Calculated properties

At the DFT (PBEsol) level, orthorhombic KScHf₂O₆ (Amm2, no. 38) (remark: doubtful) shows an electron band mass of 2.03 mₑ.
At the DFT (PBE) level, NbRu2Ag (Fm-3m) shows an enthalpy of formation of 0.19 eV/atom.
According to DFT (PBEsol), orthorhombic ordered Ta₀.₅Nb₀.₅C (Imma, no. 74) has a ΔE vs. R3̄m order of 0.532 meV per atom.
According to PET-OMat-S (machine-learned potential), cubic CuTa (Pm3̄m, no. 221) has an incompressibility of 185 GPa.
At the DFT (PBE) level, rhombohedral TiBiSc₂O₆ (R32, no. 155) (at 6 GPa) (remark: doubtful) shows a mean density of states in a window of roughly ±0.2 eV centred on E_F of 0.282 states/eV per atom and a spin polarization near the Fermi level of 34.32 %.
According to HSE06@PBE, monoclinic AlB₄N₅ (Cm, no. 8) (at 8 GPa) has a computed VBM–CBM gap of 3.32 eV.
According to PET-OMAD-S (machine-learned potential), TaTi3Si4 (Pmmm) (+1.6% uniaxial strain along [100]) has a V/N of 14.6 Å^3/atom.
At the DFT (PBEsol) level, orthorhombic perovskite NaTaO₃ (Pnma, no. 62) (at 8 GPa) shows a first-shell Na bond distance (max.) of 2.669 Å and a ΔV/V_0 of -5.494 %.
At the SevenNet-0+D3(BJ) (machine-learned potential) level, trigonal YInGa₂O₆ (P3̄m1, no. 164) shows a Hill shear modulus of 63.11 GPa, a polycrystalline Young's modulus (Hill) of 167.9 GPa, an elastic tensor component C11 of 232.7 GPa, an elastic tensor component C12 of 129.3 GPa, an elastic tensor component C13 of 130.8 GPa and an elastic tensor component C33 of 238.0 GPa.
According to HSE06 hybrid DFT, a sheet of AgCrP2Se6 (+2.4% uniaxial strain in its plane, at right angles to a shortest lattice vector) has an ionization potential of 6.08 eV.
At the DFT (PBEsol) level, T-La₂CuO₄ (I4/mmm, no. 139) (+1% uniaxial strain along [001]) shows a computed VBM–CBM gap of 0.00 eV.
At the PET-OMAD-S (machine-learned potential) level, orthorhombic PbCd₄Se₅ (Imm2, no. 44) (-0.75% biaxial strain in the (010) plane) shows an E_strained − E_unstrained of 0.366 meV per atom and a half-trace of the in-plane stress tensor (compression negative) of -0.291 GPa.
According to DFT (PBEsol), body-centered cubic La (at 1 GPa) has a V/N of 33.9 Å^3/atom. Experimentally, La (Fm-3m) at ambient pressure has a volume of 37.03 Å³/atom (diffraction).
At the PBE+D3 level, orthorhombic ordered Sn₀.₅Si₀.₅O₂ (Cmmm, no. 65) (+1% biaxial strain in the (001) plane) shows an E_strained − E_unstrained of 2.284 meV per atom and a half-trace of the in-plane stress tensor (compression negative) of 3.592 GPa.
According to GFN1-xTB (tight binding), monoclinic Ge₂Si₅ (Cm, no. 8) (at 1 GPa) has a V/N of 22.3 Å^3/atom.
At the PET-OMat-S (machine-learned potential) level, tetragonal CsYHf₂O₆ (P4/mmm, no. 123) shows an elastic tensor component C44 of 59.51 GPa, a ν_H of 0.278, a v_L (polycrystal) of 5.855 km s⁻¹, a speed of sound (shear waves, polycrystal) of 3.246 km s⁻¹ and a Debye temperature from elastic constants of 445.3 K.
According to rSCAN, orthorhombic Ru₇Rh (Amm2, no. 38) has a mean density of states in a window of roughly ±0.2 eV centred on E_F of 0.832 states/eV per atom.
According to vdW-DF-C09, orthorhombic Rb₂Se₃ (Cmc2₁, no. 36) (-2.25% uniaxial strain along [010]) has an electron band mass of 0.52 mₑ.
At the WC level, orthorhombic FeCoPtNi (Pmmm, no. 47) (at 3 GPa) shows a mean density of states in a window of roughly ±0.2 eV centred on E_F of 0.701 states/eV per atom, a spin polarization near the Fermi level of -49.04 % and a maximum atom-resolved spin moment of 2.832 μB.
At the DFT (PBEsol) level, monoclinic AlW₃ (P2/m, no. 10) shows a mean density of states in a window of roughly ±0.2 eV centred on E_F of 0.649 states/eV per atom and a mean magnitude of the group velocity on the Fermi surface of 3.940 10⁵ m/s.
According to r2SCAN meta-GGA, rhombohedral K₂TaNbO₆ (R3m, no. 160) (-4.5% biaxial strain in the (11-20) plane) (remark: doubtful) has an E_strained − E_unstrained of 64.71 meV per atom.
At the PET-MAD-S 1.6 (machine-learned potential) level, bcc Mo (at 10 GPa) shows a V/N of 14.9 Å^3/atom. In the lab, Mo (Im-3m) at ambient pressure shows a volume of 15.57 Å³/atom (diffraction).
At the DFT-LDA level, tetragonal CsCeO₂ (P4/mmm, no. 123) shows a lattice parameter a of 4.379 Å, a cell length c of 4.433 Å, a crystal density of 5.960 g/cm^3, an average nearest-neighbor distance of 2.421 Å, a minimum first-shell distance around Ce of 2.189 Å and a first-shell Ce bond distance (max.) of 2.189 Å.
At the DFT (PBE) level, monoclinic PtPd₂NiGe₄ (Pm, no. 6) shows a lattice parameter a of 5.691 Å, a b-axis length of 3.632 Å, a cell length c of 6.180 Å, a crystal density of 9.842 g/cm^3, an average nearest-neighbor distance of 2.468 Å and a ∠(a, c) of the conventional cell of 90.02 degrees.
At the r2SCAN meta-GGA level, breithauptite (NiSb) (P63/mmc) (+2% biaxial strain in the (0001) plane) shows a mean density of states in a window of roughly ±0.2 eV centred on E_F of 0.527 states/eV per atom, a mean magnitude of the group velocity on the Fermi surface of 5.941 10⁵ m/s, an E_strained − E_unstrained of 9.185 meV per atom and a half-trace of the in-plane stress tensor (compression negative) of 4.026 GPa.
According to DFT (PBEsol), rhombohedral Nb₅CN₄ (R3̄m, no. 166) has a mean density of states in a window of roughly ±0.2 eV centred on E_F of 0.428 states/eV per atom.
According to DFT (PBE), rhombohedral Ga₂Al₂Sb₃As (R3m, no. 160) has a lattice parameter a of 4.335 Å, a cell length c of 42.01 Å, a crystal density of 4.617 g/cm^3, an average nearest-neighbor distance of 2.615 Å, a minimum first-shell distance around Ga of 2.500 Å and a first-shell Ga bond distance (max.) of 2.680 Å.
At the MACE-MPA-0 (machine-learned potential) level, CoNiPbS4 (Cm) (remark: without LO-TO splitting) shows an ω_max(Γ) of 383 cm-1.
According to PET-OMat-S (machine-learned potential), a sheet of GaInSb₂Te₆ has an enthalpy of formation of -0.17 eV/atom.
At the LDA+SOC level, 2H-WTe₂ (remark: doubtful) shows a m_h* (harmonic average over directions) of 0.394 mₑ.
According to PET-OMat-S (machine-learned potential), tetragonal Bi₂Mn₂O₃Se₂ (I4/mmm, no. 139) (+2% uniaxial strain along [100]) (remark: not the ground state) has a V/N of 18.0 Å^3/atom.
At the DFT (PBEsol) level, orthorhombic ordered Ga₀.₇₅Al₀.₂₅As (Amm2, no. 38) (+2.25% shear strain between [100] and [010]) shows a computed minimum direct band gap of 0.567 eV. As measured, Ga0.75Al0.25As (alloy, F-43m) has a band gap of 1.81 eV (film, 300 K, direct, reflectivity).